DFT results

Within GFN1-xTB (tight binding), 19H-SiC is found to have a volume of 11.3 Å³ per atom. Measurements on SiC (P3m1) find a volume of 10.34 Å³/atom (diffraction).

zinc-blende GaSb was studied in GGA-PBEsol, where its volume equals 28.6 Å³ per atom.

GeSi4C4Sn (space group Imm2) was studied in PET-OMat-S (machine-learned potential), where its volume equals 13.3 Å³ per atom.

Ti5Al2C3 (space group #166) (-1.5% (0001) biaxial strain) was studied in r²SCAN, where its volume equals 12.9 Å³ per atom.